| Compound | Symmetry | Case | Functional | Remark | Result | expt. |
|---|---|---|---|---|---|---|
| ordered InSe<sub>0.5</sub>S<sub>0.5</sub> | P-3m1, #164 | - | PBE+D3(BJ) | - | volume 27.9 A^3/atom | - |
| In<sub>6</sub>Se<sub>5</sub>S | Cm, #8 | - | PBE+D3(BJ) | - | effective mass of electrons 0.07 mₑ | - |
| MgHg2 | C2/m | (001) surface, 6.8 Å film | MACE-MPA-0 (machine-learned potential) | doubtful | surface energy σ 0.44 J m⁻² | - |
| (11-20)-oriented CrMoCN surface | P3m1, #156 | 7.0 Å film | MACE-MPA-0 (machine-learned potential) | - | surface energy σ 2.18 J m⁻² | - |
| epsilon-gallium selenide | - | free-standing 2D crystal, 2 layers | r2SCAN+D3(BJ) | - | electron affinity 3.77 eV | GaSe (phase not stated): electron affinity = 3.35 eV |
| HfW2ZrSi4 | Pm | - | r2SCAN+SOC | doubtful: it includes the strain energy of another functional's geometry | heat of formation -0.37 eV per atom | - |
| (11-20)-oriented TaWN<sub>2</sub> surface | P-6m2, #187 | 8.7 Å film | PET-MAD-S 1.6 (machine-learned potential) | - | surface energy σ 2.35 J m⁻² | - |
| BiSbSe<sub>2</sub>Te | R3m, #160 | free-standing 2D crystal, 2 layers | HSE03 | - | calculated direct gap E<sub>g</sub>,dir 0.846 eV | bulk BiSbSe2Te (tetradymite solid solution, R-3m): band gap = 0.3 eV (77 K, scanning tunneling spectroscopy) |
| Sn2Ge3Si7 | P3m1 | Sb substituting for Sn (next to 4 Si), 1 in 6 | DFT-r2SCAN | - | unit cell dimension a 3.999 Å; c 19.87 Å; avg. dopant–NN distance (4 neighbors) 2.576 Å; volumetric strain based on volume per atom 0.026 % | - |
| Ge<sub>2</sub>TiSiN<sub>4</sub>O<sub>2</sub> | P1, #1 | - | DFT-PBEsol | doubtful | effective mass of electrons 1.50 mₑ | - |
| ordered In<sub>0.6</sub>Ga<sub>0.4</sub> | I4/mmm, #139 | In-site Mg (Mg<sub>In</sub>) (12-fold site), 1 in 15 | DFT-PBE | doubtful | DOS near E<sub>F</sub> (about ±0.4 eV) 0.364 states/eV per atom | - |
| (010)-oriented chromium tantalate surface | Cmmm, #65 | 9.8 Å film | DFT-PBEsol | - | DOS near E<sub>F</sub> (about ±0.2 eV) 0.173 states/eV per atom; degree of spin polarisation around E<sub>F</sub> 99.75 %; largest atomic spin magnetic moment 2.797 Bohr magnetons | - |
| Li2TaNbO6 | R3 | - | mBJ | - | calculated largest energy gap near the Fermi level 4.381 eV; calculated energy gap between occupied and unoccupied states 4.381 eV | - |
| CdInGaO<sub>4</sub> | Imma, #74 | neutral O vacancy (V<sub>O</sub>) (next to 1 Cd, 1 Ga and 2 In), 28-atom cell | PBE+D3(BJ) | - | calculated largest energy gap near the Fermi level 0.396 eV; calculated energy gap between occupied and unoccupied states 0.396 eV | - |
| NiCo<sub>2</sub>Si<sub>6</sub> | P-3m1, #164 | neutral O interstitial defect (O<sub>i</sub>), 36-atom cell, from the pure elements | DFT-PBEsol | doubtful | ΔE<sub>f</sub> -0.66 eV | - |
| Sn2Si3Ge5 | Cm | - | DFT-PBE | - | unit cell dimension a 13.64 Å; lattice parameter b 4.128 Å; c 10.11 Å | - |
| RhAlO<sub>3</sub> | P6<sub>3</sub>/mmc, #194 | O-site N (N<sub>O</sub>) (4-fold site), 5.56% N | DFT-PBEsol | - | calculated largest energy gap near the Fermi level 1.117 eV; calculated energy gap between occupied and unoccupied states 0.040 eV | - |
| ordered Hf<sub>0.5</sub>Ti<sub>0.5</sub>S<sub>2</sub> | Cmmm, #65 | - | vdW-DF-cx | - | calculated energy gap between occupied and unoccupied states 0.000 eV | - |
| YScInN<sub>3</sub> | I4mm, #107 | - | DFT-HSE06 | - | calculated bandgap energy 1.73 eV | - |
| Hg<sub>2</sub>ZnTe<sub>3</sub> | C2, #5 | - | DFT-r2SCAN | - | unit cell dimension a 7.397 Å; lattice parameter b 4.869 Å; c 10.33 Å | - |
| (100)-oriented ZrPtSi<sub>2</sub> surface | Pmn2<sub>1</sub>, #31 | 8.1 Å film | DFT-PBE | - | work function Φ 4.28 eV | - |
| CdSb | Pbca | (001) surface, 8.7 Å film | DFT-r2SCAN | doubtful: it includes the strain energy of another functional's geometry | surface energy σ 0.31 J m⁻² | - |
| rock-salt CaSe | Fm-3m | - | DFT-r2SCAN | - | calculated direct gap E<sub>g</sub>,dir 3.461 eV | smallest direct gap = 4.9 eV |
| TiTaC2 | R-3m | - | DFT-PBE | - | DOS near E<sub>F</sub> (about ±0.2 eV) 0.296 states/eV per atom; mean Fermi velocity ⟨v<sub>F</sub>⟩ 6.791 10⁵ m/s | - |